crystal & space group & system & theory & volume [Å³ per atom] & lab value \\
\hline
ZrTiB4 & No. 191 & - & r²SCAN+rVV10 & 9.4 & - \\
Li2TiF6 & P-31m & - & hybrid DFT (HSE06) & 10.3 & Li2TiF6 (P42/mnm): volume 10.64 Å³/atom (diffraction) \\
Ta3Pd2Zn & No. 99 & - & r²SCAN+D3(BJ) & 15.8 & - \\
Ga3Al5P8 & No. 156 & - & DFT (r2SCAN) & 20.5 & - \\
CaMgS2 & No. 166 & - & DFT-PBEsol & 19.8 & - \\
Ag2CdSnSe4 & No. 121 & +3% biaxial strain in the (110) plane & DFT-PBEsol & 28.0 & - \\
SrHg2In2 & No. 139 & - & rev-vdW-DF2 & 28.2 & - \\
Ga2B2AsPSb2 & No. 5 & - & DFT-PBEsol & 19.3 & - \\